Calculated properties

CdO2Zn in P3m1 | PBE | atomic volume: 14.6 A^3/atom
In2O in Pn-3m | r2SCAN | atomic volume: 21.3 A^3/atom
Ge3N8Si3 in Imm2, +3% equibiaxial strain in (001) | LDA | atomic volume: 9.2 A^3/atom
Cd2S4SeZn3 in R3m, at 1 GPa | PBEsol | atomic volume: 21.7 A^3/atom
Sr2HfTiO6 in I4/m | PET-MAD-S 1.6+D3(BJ) (machine-learned potential) | atomic volume: 12.7 A^3/atom
Br3CsI3RbSn in C2 | PBEsol | atomic volume: 38.7 A^3/atom
alpha-quartz-type FeO4P in P3121, -1% equibiaxial strain in (11-20) | PBEsol (remark: not the ground state) | atomic volume: 14.0 A^3/atom [experiment: unstrained FeO4P (P3121): volume 13.62 Å³/atom (173 K, diffraction)]
LaRu3SbSi in P-6m2 | PET-OMAD-S (machine-learned potential) | atomic volume: 18.0 A^3/atom